Task: estimate the PET-OMat-S+D3(BJ) (machine-learned potential) result for HfTiS4 in #164.
Answer: V/N 19.9 A^3/atom

Task: estimate the DFT (r2SCAN) result for MoRh6Ga in #123 (uniaxially strained by +1.2% along [100]).
Answer: V/N 14.0 A^3/atom

Q: What does DFT (r2SCAN) give for CoPt3GeSi3 in #6 (-1.6% isotropic strain within the (010) plane)?
A: The V/N is 14.3 A^3/atom.

Task: estimate the rVV10 result for MnNb2S4Se2 in #156 (opposite spins on successive (10-10) layers).
Answer: V/N 20.7 A^3/atom

Q: What does DFT-PBEsol give for InAlP2 in P-4m2 (at 2 GPa)?
A: The V/N is 22.2 A^3/atom.

Task: estimate the PET-MAD-S 1.6 (machine-learned potential) result for Si in I4/mmm.
Answer: V/N 14.0 A^3/atom
In the lab, Si (Fd-3m) shows a volume of 20.02 Å³/atom (diffraction).

Task: estimate the r2SCAN+SOC result for SnSi8C in R3m.
Answer: V/N 19.4 A^3/atom

Task: estimate the WC result for In2Ga3As5 in #44 (+1% isotropic strain within the (001) plane).
Answer: V/N 25.6 A^3/atom

Task: estimate the DFT-PBEsol result for Ba2InBi5 in I4mm.
Answer: V/N 32.3 A^3/atom

Q: What does r2SCAN+rVV10 give for GeAt2 in #186?
A: The V/N is 38.0 A^3/atom.

Task: estimate the HISS result for W4Ag in I4/m.
Answer: V/N 16.0 A^3/atom

Task: estimate the DFT-PBEsol result for NiCuAl2 in #123 (+1% isotropic strain within the (001) plane).
Answer: V/N 12.3 A^3/atom

Q: What does AM05 give for cubic PdSe2 (at 6 GPa)?
A: The V/N is 18.3 A^3/atom.
When PdSe2 (Pbca) at ambient pressure is measured, the volume is 21.20 Å³/atom (diffraction).

Q: What does DFT-PBEsol give for ZrPd3 in Pm-3m?
A: The V/N is 15.6 A^3/atom.
As measured, ZrPd3 (P63/mmc) has a volume of 15.74 Å³/atom (diffraction).

Q: What does DFT-PBEsol give for Ir2Ga5 in C2/c (-3% uniaxial strain along [010])?
A: The V/N is 15.7 A^3/atom.

Task: estimate the DFT-PBEsol result for Hf4TiN4 in #87.
Answer: V/N 12.2 A^3/atom

Task: estimate the DFT-PBEsol result for Co2PtNi2Al5 in #99 (27% unlike-species pairs, P4mm ordering).
Answer: V/N 12.1 A^3/atom

Task: estimate the DFT (r2SCAN) result for VSe in #63.
Answer: V/N 18.5 A^3/atom
Measurements on VSe (P63/mmc) find a volume of 16.59 Å³/atom (diffraction).

Task: estimate the DFT (LDA) result for Co2MnPd in #129.
Answer: V/N 11.3 A^3/atom

Task: estimate the DFT-PBEsol result for HfNi6Ge6 in P6/mmm (-1.5% biaxial strain in the (0001) plane).
Answer: V/N 12.8 A^3/atom

Q: What does DFT (r2SCAN) give for HfTiPd6 in P4/mmm?
A: The V/N is 15.3 A^3/atom.

Q: What does Hartree-Fock+SOC give for KIrO2 in #164?
A: The V/N is 13.7 A^3/atom.

Task: estimate the EAM (force field) result for TaFeNi2 in #123.
Answer: V/N 12.0 A^3/atom

Task: estimate the DFT (r2SCAN) result for RuCoSi4 in #166.
Answer: V/N 13.7 A^3/atom